PET-OMat-S (machine-learned potential) gives WZ gallium arsenide a mean κ_lat (T = 300 K) of 28.68 W m⁻¹ K⁻¹, a lattice contribution to the thermal conductivity normal to the c axis at 300 K of 29.17 W m⁻¹ K⁻¹, a κL along the c axis at 300 K of 27.68 W m⁻¹ K⁻¹ and an isotopically pure lattice thermal conductivity κ_pure at 300 K, averaged over x, y and z of 29.21 W m⁻¹ K⁻¹. Experiment gives GaAs (F-43m) a thermal conductivity of 46 W/(m K) (typical value) and a thermal conductivity of 0.48 W/(cm K) (rounded guide value). Experiment gives GaAs (zincblende, F-43m) a thermal conductivity of 44 W/(m K) (298 K).

r²SCAN+D3(BJ) gives ScCuSe2 in P-421m, #113 (constrained to the ScCuS2 lattice) a computed VBM–CBM gap of 0.93 eV.

r2SCAN meta-GGA gives In2AlP2As in P3m1, #156 a V/N of 24.7 A^3/atom.

DFT (PBEsol) gives silica (SiO2) in Pna21, #33 (remark: without LO-TO splitting) a maximum zone-center phonon frequency (no LO-TO splitting) of 1175 cm^-1. As measured, SiO2 (rutile (stishovite), P42/mnm) has a highest zone-centre phonon of 967 cm⁻¹ (Raman scattering).

r2SCAN meta-GGA predicts that zirconium carbide (ZrC) in P6/mmm, #191 has an E_form of -0.25 eV per atom. In experiments on ZrC (fcc metal sublattice, Fm-3m), the formation enthalpy is -197 kJ/mol (298 K).

HSE06 hybrid DFT gives CaMn2Si2N in I4/mmm, #139 (remark: not the ground state) a magnetic moment of 1.05 Bohr magnetons per atom.

HSE06 hybrid DFT gives Al2BiSbTe4 in P2/m, #10 (at 2 GPa) a computed VBM–CBM gap of 0.00 eV.

HSE06 hybrid DFT predicts that In3NAsSb in Cm, #8 has a N(E) within ~0.4 eV of EF of 0.133 states/eV per atom.

PET-OMAD-S (machine-learned potential) predicts that Mg2CdZnTe4 in P-4m2, #115 has an E_form of -0.60 eV per atom.

r2SCAN meta-GGA gives NiSi2P3 in Imm2 (+3% uniaxial strain along [100], other dimensions held) (remark: doubtful) a strain energy of 9.050 meV per atom.

DFT (PBEsol) gives KErS2 in R-3m, #166 (remark: not the ground state) a magnetic moment of 0.75 Bohr magnetons per atom.

HSE06 hybrid DFT gives titanium ditelluride (TiTe2) in Pbcn, #60 an E_form of -0.71 eV per atom. In experiments on TiTe2 (P-3m1), the formation enthalpy is -50.9 kcal/mol.

MACE-MPA-0 (machine-learned potential) gives Hg4SSe2Te in Pmm2, #25 an E_form of -0.18 eV per atom.

DFT (PBEsol) predicts that TaTiPd2 in P4mm, #99 has an E_form of -0.48 eV per atom.

DFT (PBEsol) predicts that RuIr3 in Fmmm, #69 has an a-axis lattice constant of 5.389 Å, a unit cell dimension b of 5.391 Å, a c-axis length of 7.633 Å, a D_calc of 20.30 g/cc, a mean distance to the closest neighbouring atom of 2.695 Å and an average distance between Ru and its 12 nearest neighbours of 2.696 Å.

optB88-vdW predicts that Au3Cu in I4/mmm (+2.4% biaxial strain in the (100) plane) has a N(E) within ~0.2 eV of EF of 0.275 states/eV per atom, an average vF of 11.28 10⁵ m/s, a strain energy of 0.848 meV per atom and a mean in-plane stress σ∥ (positive = tensile) of 0.389 GPa.